Computed values

PdNi6 (Immm) / DFT-PBEsol / net magnetic moment μ 0.59 μB per atom
fluorite PrO₂, at 4 gigapascals / rSCAN / net magnetic moment μ 0.33 μB per atom
NaV3O8 (P21/m) / DFT-r2SCAN / net magnetic moment μ 0.00 μB per atom
lead nickel vanadate (R3̄) / DFT-r2SCAN / net magnetic moment μ 0.00 μB per atom
CaCrMoO6 (P312), on the lattice of CaTiMoO6 / DFT-PBEsol / net magnetic moment μ 0.22 μB per atom
LaTiPt₂ (Fm3̄m) / DFT-r2SCAN (remark: not the ground state) / net magnetic moment μ 0.44 μB per atom
WMn (Cmmm), [100], [001] shear strain component = +3.38% / LAK / net magnetic moment μ 1.14 μB per atom
MgV₂F₈ (I4/mmm) / DFT-r2SCAN / net magnetic moment μ 0.36 μB per atom
RbMn3TaO9 (P-6c2) / DFT-r2SCAN / net magnetic moment μ 0.64 μB per atom
EuCaMn₄P₄ (P2/m), -0.8% (001) biaxial strain / DFT-PBE / net magnetic moment μ 1.46 μB per atom
MnCoNi₆ (P4/mmm), uniaxial [001] strain of -1.5% / DFT-PBE / net magnetic moment μ 1.13 μB per atom
FePt₃ (P4/mmm), +1.5% (001) biaxial strain / LAK / net magnetic moment μ 0.00 μB per atom [lab value: unstrained Fe0.25Pt0.75 (alloy, Fm-3m): saturation moment per atom = 0.94 μB (4.2 K, magnetization)]
Cu₆FeGeS₈ (F4̄3m), -2.4% (001) biaxial strain / DFT-PBE / net magnetic moment μ 0.16 μB per atom
CoPt₂Al (P3m1), at 10 gigapascals / DFT-PBE / net magnetic moment μ 0.32 μB per atom
Sr₂RuNbO₆ (P4/mmm) / DFT-PBE / net magnetic moment μ 0.12 μB per atom
MnO (R-3m) / TPSS / net magnetic moment μ 0.00 μB per atom
CoNbMo₂O₁₀ (P4mm) / DFT-PBE / net magnetic moment μ 0.29 μB per atom
Mn3AlC (Pm-3m), spins ferromagnetic / DFT (LDA) / net magnetic moment μ 0.89 μB per atom [lab value: Mn3AlC (Pm-3m): net moment = 0.72 μB/atom (extrapolated to 0 K, from the saturation magnetisation, on an induction-melted alloy)]
MnCoGa₂ (P4/mmm) / DFT-PBEsol / net magnetic moment μ 0.56 μB per atom [lab value: MnCoGa2 (Fm-3m): saturation moment per atom = 0.335 μB (5 K, magnetometry)]
iron digermanide (Fmmm), +1% (001) biaxial strain / DFT-PBE / net magnetic moment μ 0.00 μB per atom
MoSn₂Se₆ (C2/m) / DFT-HSE06 / net magnetic moment μ 0.17 μB per atom
DyLaNi2C4 (Amm2), +2.4% biaxial strain in the (001) plane / DFT-PBEsol / net magnetic moment μ 0.58 μB per atom
LiFeF₄ (I4₁/amd) / r2SCANh (remark: not the ground state) / net magnetic moment μ 0.83 μB per atom
Ge2V2Te5 (P-3m1), P-3m1 order with 43% unlike pairs / r2SCAN+rVV10 / net magnetic moment μ 0.49 μB per atom